First-principles data

Calculations on Mg2Hf2AsP3 (Pm, No. 6) (at 6 GPa) with r²SCAN (remark: without LO-TO splitting) yield a maximum zone-center phonon frequency (no LO-TO splitting) of 357 cm⁻¹.
Calculations on In7N3Sb4 (R3, No. 146) (at 6 GPa) with DFT-LDA yield an average DOS within approximately ±0.4 eV of the Fermi level of 0.183 states/eV per atom.
Calculations on ScLaPt2Al2 (P-3m1, No. 164) (at 8 GPa) with vdW-DF3-opt1 yield an average volume per atom of 18.4 Å^3/atom.
With r²SCAN, we obtain for Hg4S2SeTe (I-42m, No. 121) an average volume per atom of 29.1 Å^3/atom.
Calculations on Ti3Mo2 (R-3m) with GGA-PBEsol yield a lowest Γ-point phonon frequency excluding acoustic modes (imaginary reported as negative) of 152.4 cm⁻¹, a phonon-induced electrical resistivity parallel to the basal plane at 300 K of 58.99 micro-ohm cm, a phonon-induced electrical resistivity in the c direction at 300 K of 32.99 micro-ohm cm, a dimensionless electron–phonon coupling λ_el-ph of 0.753 and a mean free path l_e of conduction electrons at 300 K of 2.128 nm.
With r²SCAN, we obtain for HfZrCN (Pmm2, No. 25) an enthalpy of formation of -1.39 eV per atom.
Calculations on TiTe2 (Fd-3m, No. 227) with r²SCAN yield a Poisson's ratio (Voigt–Reuss–Hill average) of 0.276, a polycrystalline longitudinal sound velocity of 3.195 km s⁻¹, a transverse elastic wave velocity in the polycrystal of 1.778 km s⁻¹ and a Θ_D (elastic) of 193.0 K.
Calculations on Ag2GeTe3 (Cmc21) with MACE-MPA-0 (machine-learned potential) yield a G_VRH of 9.13 GPa, a Hill-averaged Young's modulus of 25.09 GPa, a highest Gamma-point phonon wavenumber of the calculated cell of 193.4 cm⁻¹, a Poisson's ratio (Voigt–Reuss–Hill average) of 0.375, a polycrystalline longitudinal sound velocity of 2.820 km s⁻¹ and a transverse elastic wave velocity in the polycrystal of 1.263 km s⁻¹.
With HSE, we obtain for HfNiP (P-6m2, No. 187) ((0001)-plane biaxial strain: -2.4%) a calculated bandgap energy of 0.00 eV.
Calculations on MgAuGaSe3 (Cm, No. 8) with TM (remark: doubtful: it includes the strain energy of another functional's geometry) yield an enthalpy of formation of -0.53 eV per atom.
With r²SCAN, we obtain for AgCuIn (I4mm) (-4.5% biaxial strain in the (100) plane) (remark: without LO-TO splitting) a maximum zone-center phonon frequency (no LO-TO splitting) of 162 cm⁻¹.
With r2SCAN+D3(BJ), we obtain for Lu2PbCl2 (R-3m) (remark: without LO-TO splitting) a maximum zone-center phonon frequency (no LO-TO splitting) of 207 cm⁻¹.
With PBEsol+D3, we obtain for K2CdGeSe4 (I-42m, No. 121) an electron effective mass m* of 0.52 m₀.
Calculations on ZnInAlTe4 (I-4, No. 82) with r²SCAN yield a lowest Γ-point phonon frequency excluding acoustic modes (imaginary reported as negative) of 57.31 cm⁻¹.
Calculations on MgHgTeSe (Cm, No. 8) with DFT-LDA yield an enthalpy of formation of -0.62 eV per atom.
Measurements on unstrained HfO2 (monoclinic, P21/c) find a smallest direct gap of 5.61 eV (powder, 300 K, diffuse reflectance). Calculations on tetragonal HfO2 (+4.5% [001] uniaxial strain, lateral dimensions fixed) with HSE yield a calculated direct band gap of 6.497 eV, a strain energy of 17.93 meV per atom and a longitudinal stress in uniaxial tension (+) or compression (−) of 11.16 GPa.
Calculations on N (Cmcm) with r2SCAN+D3(BJ) (remark: doubtful: two programs disagree under rev-vdW-DF2) yield an average volume per atom of 19.5 Å^3/atom.
Calculations on Sr2RhGaN (P4/mmm, No. 123) with optB88-vdW (remark: doubtful: it includes the strain energy of another functional's geometry) yield an enthalpy of formation of -0.60 eV per atom.
Calculations on Hf3ZrN3 (R3m, No. 160) with GGA-PBEsol yield an enthalpy of formation of -1.63 eV per atom.
With rSCAN, we obtain for Cd3ZnSe3Te (Cm, No. 8) (at 1.5 GPa) a calculated bandgap energy of 0.92 eV.
Calculations on Mg3GaN (Pm-3m, No. 221) with r²SCAN yield a lattice parameter a of 4.260 Å, a density of 3.364 g/cm3 and a ⟨d_NN⟩ of 2.307 Å.
With GGA-PBEsol, we obtain for Rb2SiP2 (Ibam) a static relative permittivity of 9.8.
With r²SCAN, we obtain for Pd3AlGa2O6 (C2/m, No. 12) an enthalpy of formation of -1.69 eV per atom.
With GGA-PBEsol, we obtain for Pt2Te2SeS (Pm) (remark: doubtful: it relaxed to a cell whose proportions differ from the given one's by over 8%) an enthalpy of formation of -0.39 eV per atom.